crystal & space group & case & theory & remark & result & observed \\
\hline
WMoN2 & P-6m2 & - & TM & - & volume per atom 10.2 Å3/atom & - \\
MgCu2-type PuAl$_{2}$ & - & - & HISS & not the ground state & volume per atom 20.0 Å3/atom & - \\
Ga$_{2}$S$_{3}$ & I4$_{1}$md, #109 & -1% strain applied along the [001] axis & r²SCAN & - & volume per atom 24.2 Å3/atom & unstrained Ga2S3 (Cc): volume = 21.34 Å³/atom (294 K, diffraction) \\
ZrSnSe4 & P2/m & - & rev-vdW-DF2 & - & mean density of states in a window of roughly ±0.2 eV centred on E$_{F}$ 0.292 states/eV per atom & - \\
In$_{5}$GaNAs$_{5}$ & Cm, #8 & under 6 GPa & TM & - & calculated band gap 0.00 eV & - \\
Sc2Ti2O7 & Fd-3m & - & GGA-PBEsol & - & volume per atom 10.6 Å3/atom & - \\
Mn$_{2}$Fe$_{5}$Zn & I4/mmm, #139 & - & r²SCAN & doubtful: it relaxed to a cell whose proportions differ from the given one's by over 8% & polycrystalline transverse sound velocity 2.771 km/s; Debye temperature (elastic) 395.8 K & - \\
Ta$_{2}$Mo$_{4}$C$_{3}$ & C2/m, #12 & C2/m ordering, 44% unlike pairs & r²SCAN & - & volume per atom 13.0 Å3/atom & - \\
InSiO$_{3}$ & P-31m, #162 & - & r²SCAN & - & CBM effective mass 0.35 m₀ & - \\
CaMn2P2 & P-3m1 & - & GGA-PBEsol & - & calculated density 4.367 g/cm3; average nearest-neighbor distance 2.358 Å; lattice parameter along the a axis 3.728 Å; unit cell dimension c 6.695 Å; ⟨d$_{NN}$⟩ (P site, 4-fold coordination) 2.250 Å & - \\
CaLaPd$_{2}$As$_{2}$ & P-3m1, #164 & - & r²SCAN & - & heat of formation -1.26 eV atom⁻¹ & - \\
Co$_{2}$Pt$_{2}$Ni & Imm2, #44 & - & SCAN+rVV10 & - & mean density of states in a window of roughly ±0.2 eV centred on E$_{F}$ 0.869 states/eV per atom; spin polarization around the Fermi energy -64.24 %; maximum spin magnetic moment on a single atom 2.064 μ_B & - \\
La$_{2}$Pt$_{8}$P & Amm2, #38 & - & PET-OMAD-S (machine-learned potential) & - & K$_{0}$ 168 GPa & - \\
Ba$_{2}$OHI & P-1, #2 & P-1 ordering, 43% unlike pairs & PBEsol+D3(BJ) & doubtful: it includes the strain energy of another functional's geometry & heat of formation -2.12 eV atom⁻¹ & - \\
LaC$_{2}$ & Fm-3m, #225 & constrained to the LaN$_{2}$ lattice & MACE-MPA-0 (machine-learned potential) & - & elastic constant C$_{11}$ 44.01 GPa; elastic constant C$_{12}$ 77.54 GPa; elastic constant C$_{44}$ -2176 GPa & - \\
TlAlPo$_{2}$ & I4/mcm, #140 & ε$_{biax}$ = +3% in the (001) plane & PET-MAD-S 1.6 (machine-learned potential) & - & strain energy per atom 7.077 meV/atom; average in-plane stress (tensile positive) 1.069 GPa & - \\
3R delafossite YCuO$_{2}$ & - & - & HSE & - & lattice parameter along the a axis 3.522 Å; unit cell dimension c 17.12 Å; calculated density 4.997 g/cm3; average nearest-neighbor distance 1.938 Å; minimum first-shell distance around O 1.825 Å; d$_{max}$ from O to its first coordination shell 1.825 Å & a = 3.533, c = 17.136 Å (delafossite) \\
Cl & Cmce, #64 & +1.5% strain applied along the [100] axis & r2SCAN+D3(BJ) & - & CBM effective mass 2.46 m₀ & - \\
BaMoS$_{3}$ & Pm-3m, #221 & - & rMS-RPBEl & - & heat of formation -0.98 eV atom⁻¹ & - \\
NaPbLaBr$_{6}$ & P3, #143 & - & r²SCAN & - & Voigt–Reuss–Hill shear modulus 14.35 GPa; Hill Young's modulus E$_{H}$ 37.39 GPa; elastic constant C$_{11}$ 47.41 GPa; elastic constant C$_{12}$ 20.58 GPa; elastic constant C$_{13}$ 26.43 GPa & - \\
monoclinic ZrO$_{2}$ & - & [100]–[010] shear strain: +4.5% & HLE17 & doubtful & hole effective mass m$_{h}$* harmonically averaged over directions 2.488 m₀ & - \\
B$_{4}$P$_{3}$As & I-42m, #121 & -1% strain applied along the [001] axis & GFN1-xTB (tight binding) & - & strain energy per atom 0.964 meV/atom; applied uniaxial stress (σ > 0 for tension) -2.506 GPa & - \\
Hf$_{4}$SnS$_{9}$Se & P3m1, #156 & - & TASK & - & CBM effective mass 0.59 m₀ & - \\
Pb$_{4}$Si$_{3}$ & R3m, #160 & constrained to the Sn$_{4}$Si$_{3}$ lattice & r²SCAN & - & mean density of states in a window of roughly ±0.4 eV centred on E$_{F}$ 0.208 states/eV per atom & - \\